{"compound": "CuAl3P2Se2", "space_group": "No. 115", "method": "r2SCAN", "volume [Å³ per atom]": 21.0}
{"compound": "Ca3Au2Bi2", "space_group": "Cmmm", "method": "r²SCAN+rVV10", "volume [Å³ per atom]": 26.4}
{"compound": "ordered Mg0.8Cd0.2Te", "space_group": "No. 82", "method": "HSEsol", "volume [Å³ per atom]": 33.2}
{"compound": "margarosanite (Ca2PbSi3O9)", "method": "r2SCAN", "volume [Å³ per atom]": 13.1, "measured": "volume 13.24 Å³/atom (diffraction)"}
{"compound": "HfVIr", "space_group": "Cmcm", "method": "r2SCAN", "volume [Å³ per atom]": 16.1}
{"compound": "Ga5As3Se3", "space_group": "No. 25", "method": "r2SCAN", "volume [Å³ per atom]": 24.0}
{"compound": "Ti5Si3C", "space_group": "No. 193", "method": "r2SCAN", "volume [Å³ per atom]": 13.8}
{"compound": "YAlN2", "space_group": "Pna21", "method": "r2SCAN", "volume [Å³ per atom]": 13.7}
{"compound": "GaAl2P3", "space_group": "No. 44", "method": "HSE06", "volume [Å³ per atom]": 20.5}
{"compound": "corundum-type rhodium sesquioxide", "method": "PBE0", "volume [Å³ per atom]": 10.4}
{"compound": "Nb6InSb", "space_group": "No. 200", "method": "r2SCAN", "volume [Å³ per atom]": 18.6}
{"compound": "Sc5AsS4", "space_group": "No. 71", "method": "r2SCAN", "volume [Å³ per atom]": 18.2}